Computed values

r2SCAN+SOC predicts that Mg2OSe (space group Pmmn) has an Eg (r2SCAN+SOC) of 3.33 eV.
r2SCAN+SOC gives BeN6O14 (space group Fdd2) an Eg (r2SCAN+SOC) of 1.74 eV.
r2SCAN+SOC predicts that Fr2NaAcBr6 (space group Fm-3m) has an Eg (r2SCAN+SOC) of 4.75 eV.
r2SCAN+SOC gives Sr2SnSe3 (space group P-3m1) an Eg (r2SCAN+SOC) of 1.61 eV.
r2SCAN+SOC predicts that LiTaIrGa (space group F-43m) has an Eg (r2SCAN+SOC) of 1.00 eV.
r2SCAN+SOC gives CaCuTeF (space group P4/nmm) an Eg (r2SCAN+SOC) of 2.06 eV.
Measurements on La3Ga5SnO14 (P321) find a band gap of 4.6 eV (UV-vis absorption edge). r2SCAN+SOC gives langasite-type La3Ga5SnO14 an Eg (r2SCAN+SOC) of 4.11 eV.
r2SCAN+SOC predicts that Cs2ZrBr2F4 (space group I4/mmm) has an Eg (r2SCAN+SOC) of 4.74 eV.
Measurements on GaS (3-layer polytype, R3m) find a band gap of 2.53 eV (nanostructure, optical). r2SCAN+SOC predicts that GaS (space group R3m) has an Eg (r2SCAN+SOC) of 1.90 eV.
r2SCAN+SOC gives C14H18BrNO4S (space group P21) an Eg (r2SCAN+SOC) of 4.39 eV.
r2SCAN+SOC gives SrSbO2Cl (space group Cmcm) an Eg (r2SCAN+SOC) of 3.57 eV.
r2SCAN+SOC gives C16H14N2O3S (space group P-1) an Eg (r2SCAN+SOC) of 2.80 eV.
r2SCAN+SOC gives LaCuSnS3 (space group P21/m) an Eg (r2SCAN+SOC) of 1.26 eV.
r2SCAN+SOC predicts that RbSrSb (space group Pnma) has an Eg (r2SCAN+SOC) of 1.82 eV.
r2SCAN+SOC gives CsAuSeS2 (space group C2/c) an Eg (r2SCAN+SOC) of 1.84 eV.
r2SCAN+SOC gives AcNF (space group C2/m) an Eg (r2SCAN+SOC) of 1.01 eV.
r2SCAN+SOC gives TaO(PO4) (space group Pnma) an Eg (r2SCAN+SOC) of 3.50 eV.
r2SCAN+SOC gives C4H5FO2 (space group P21/c) an Eg (r2SCAN+SOC) of 3.80 eV.
r2SCAN+SOC predicts that C18H14N2 (space group P21) has an Eg (r2SCAN+SOC) of 2.51 eV.
r2SCAN+SOC gives Na2Mg(PO4)F (space group Pbcn) an Eg (r2SCAN+SOC) of 5.65 eV.
r2SCAN+SOC gives C18H13BrO2S (space group P21) an Eg (r2SCAN+SOC) of 2.11 eV.
r2SCAN+SOC predicts that CeMgCl6 (space group C2/m) has an Eg (r2SCAN+SOC) of 1.40 eV.
r2SCAN+SOC gives ABW-type LiZnAsO4·H2O an Eg (r2SCAN+SOC) of 4.01 eV.
r2SCAN+SOC predicts that C15H12Br2O3 (space group P-1) has an Eg (r2SCAN+SOC) of 2.95 eV.
r2SCAN+SOC predicts that Tl2ZnCl4 (space group P21/m) has an Eg (r2SCAN+SOC) of 3.70 eV.
r2SCAN+SOC predicts that Fr2PaOCl5 (space group I4mm) has an Eg (r2SCAN+SOC) of 3.38 eV.
Measurements on Ga2O3 (γ, defect spinel) find a band gap of 5.0 eV. r2SCAN+SOC predicts that Ga2O3 (space group R3m) has an Eg (r2SCAN+SOC) of 2.70 eV.
r2SCAN+SOC gives LiTlZrCl6 (space group P-31c) an Eg (r2SCAN+SOC) of 3.05 eV.
r2SCAN+SOC predicts that Ag3Sc3ZrS8 (space group R-3m) has an Eg (r2SCAN+SOC) of 1.47 eV.
In experiments on AlAs (cubic, F-43m), the band gap is 2.16 eV (indirect). r2SCAN+SOC gives wurtzite AlAs (space group P63mc) an Eg (r2SCAN+SOC) of 2.03 eV.
r2SCAN+SOC gives CsUVO6 (space group P21/c) an Eg (r2SCAN+SOC) of 2.06 eV.
r2SCAN+SOC gives Sr3Pt2O6 (space group C2/c) an Eg (r2SCAN+SOC) of 2.21 eV.